Computed values

compound & symmetry & case & functional & remark & result & measured \\
\hline
Ir4PtAl5 & P4/mmm & - & HSEsol & - & theoretical band gap 0.00 eV & - \\
Hf4PtPd & P4/mmm, No. 123 & +2.4% uniaxial strain along [001] & rev-vdW-DF2 & doubtful & energy relative to the unstrained cell 2.888 meV/atom & - \\
Au2CuAl & P4/mmm, No. 123 & - & HSE & - & theoretical band gap 0.00 eV & - \\
CaAl2O4 (monocalcium aluminate) & Fd-3m, No. 227 & - & DD-r2SCANH+SOC & - & theoretical smallest direct gap 8.062 eV & - \\
SnPb5O8 & P-1, No. 2 & - & rVV10 & - & energy of formation -1.28 eV/atom & - \\
RbBrF2 & P63/mmc, No. 194 & +2.25% shear strain between [0001] and [1-100] & GGA-PBEsol & - & energy relative to the unstrained cell -0.039 meV/atom; shear stress -0.020 GPa & - \\
Ba4CuZn & P4/mmm, No. 123 & - & r²SCAN & - & lattice constant a 4.070 Å; lattice constant c 15.25 Å; density 4.459 g/cm³; mean distance to the nearest neighbour 3.440 Å & - \\
VW & P-3m1, No. 164 & 3 + 3 superlattice & r²SCAN & - & density 13.38 g/cm³; mean distance to the nearest neighbour 2.593 Å; lattice constant a 4.381 Å; lattice constant c 5.257 Å; mean distance from W to its 8 nearest neighbours 2.669 Å; mean distance from V to its 8 nearest neighbours 2.660 Å & - \\
VMoSb4 & Cm, No. 8 & - & DFT-LDA & - & density of states within about 0.2 eV of the Fermi level 0.582 states/eV per atom & - \\
1T-silicon ditelluride & P-3m1, No. 164 & +2% uniaxial strain along [11-20], other dimensions held & HISS+SOC & - & theoretical band gap 0.00 eV & - \\
zinc-blende CdTe & F-43m & +3% shear strain between [001] and [110] & Stillinger-Weber (force field) & without LO-TO splitting & top optical phonon 170 cm-1 & unstrained CdTe (F-43m): highest zone-centre phonon = 141 cm⁻¹ (Raman scattering) \\
CaSi2 (calcium disilicide) & P4332, No. 212 & - & PET-OMAD-S (machine-learned potential) & - & shear modulus (Hill average) 13.08 GPa; Young's modulus (Hill average) 36.77 GPa; elastic constant C11 73.64 GPa; elastic constant C12 60.74 GPa; elastic constant C44 20.91 GPa; Poisson's ratio (Hill average) 0.406 & - \\
Na2H4O2BrI & Pmm2, No. 25 & - & rMGGAC & doubtful & hole mass (harmonic mean over directions) 1.146 m_e & - \\
HfW2SiC4 & P3m1, No. 156 & - & r²SCAN & - & lowest optical phonon at the zone centre (negative if imaginary) 69.67 cm⁻¹ & - \\
NaLiPbGeS4 & I-4, No. 82 & - & HSE & - & density 4.109 g/cm³; mean distance to the nearest neighbour 2.418 Å; lattice constant a 6.829 Å; lattice constant c 7.593 Å; mean distance from Li to its 4 nearest neighbours 2.423 Å; mean distance from Na to its 4 nearest neighbours 2.713 Å & - \\
ordered Cd0.2Zn0.8S & R3m, No. 160 & - & Stillinger-Weber (force field) & - & shear modulus (Hill average) 29.25 GPa; Young's modulus (Hill average) 78.15 GPa; elastic constant C11 121.4 GPa; elastic constant C12 56.39 GPa; elastic constant C13 58.24 GPa; elastic constant C33 126.5 GPa & - \\
Rb2LiYI6 & Fm-3m, No. 225 & - & HSE & - & energy of formation -1.64 eV/atom & - \\
Zr6WPt & I4/mmm, No. 139 & - & r²SCAN & without LO-TO splitting & top optical phonon 203 cm-1 & - \\
ordered Sn0.125Si0.875 & Pmm2, No. 25 & at 0.5 GPa & r²SCAN & - & longest distance from Sn to its first shell of neighbours 2.563 Å; change in volume -0.563 % & - \\
InAlGa2Se6 & Cm, No. 8 & - & DFT-LDA & doubtful: it includes the strain energy of another functional's geometry & energy of formation -0.56 eV/atom & - \\
In5AlAs6 & R3, No. 146 & - & SevenNet-0 (machine-learned potential) & - & shear modulus (Hill average) 19.60 GPa; Young's modulus (Hill average) 51.49 GPa; elastic constant C11 72.59 GPa; elastic constant C12 34.66 GPa; elastic constant C13 30.51 GPa; elastic constant C33 77.84 GPa & - \\
YScIn2N4 & Pmm2, No. 25 & -3% uniaxial strain along [001] & r²SCAN & - & energy relative to the unstrained cell 11.58 meV/atom; uniaxial stress, positive in tension -9.617 GPa & - \\
AgHg2InSe2S2 & Fmm2, No. 42 & - & r²SCAN & - & density 6.507 g/cm³; mean distance to the nearest neighbour 2.550 Å; lattice constant a 8.520 Å; lattice constant b 8.535 Å; lattice constant c 11.88 Å; mean distance from S to its 4 nearest neighbours 2.551 Å & - \\
CsLiZnS2 & I-4m2, No. 119 & - & DFT-LDA & - & theoretical smallest direct gap 2.750 eV & - \\
CsKRbIrH6 & F-43m, No. 216 & - & BEEF-vdW & - & elastic Debye temperature 203.1 K & - \\
ZnAl2Se4 (zinc aluminum selenide) & P-42m, No. 111 & - & SevenNet-l3i5 (machine-learned potential) & - & volume 24.6 Å³/atom & ZnAl2Se4 (I-4): volume = 23.58 Å³/atom (diffraction) \\
Cs2Na3AgF6 & C2 & - & GGA-PBEsol & - & lowest optical phonon at the zone centre (negative if imaginary) 46.89 cm⁻¹; mean electronic relative permittivity 2.387; long-wavelength refractive index (mean over directions) 1.545 & - \\
ScAgSe2 & C2/m, No. 12 & - & GGA-PBEsol & - & transverse speed of sound in a polycrystal 2.009 km/s; elastic Debye temperature 237.2 K & - \\
Al2Te5 & Cmc21, No. 36 & -1% biaxial strain in the (001) plane & HSE06+D3 & - & theoretical band gap 1.63 eV & - \\
Ta4Ni3 & P6/mmm, No. 191 & - & r²SCAN & - & volume 14.6 Å³/atom & - \\
Mg4GeSe5 & I4/m, No. 87 & - & GGA-PBEsol & - & density 4.547 g/cm³; mean distance to the nearest neighbour 2.721 Å; lattice constant a 8.664 Å; lattice constant c 5.494 Å; mean distance from Se to its 6 nearest neighbours 2.743 Å & - \\
Rb2GaH5 & I4mm, No. 107 & - & GGA-PBEsol & without LO-TO splitting & top optical phonon 1696 cm-1 & - \\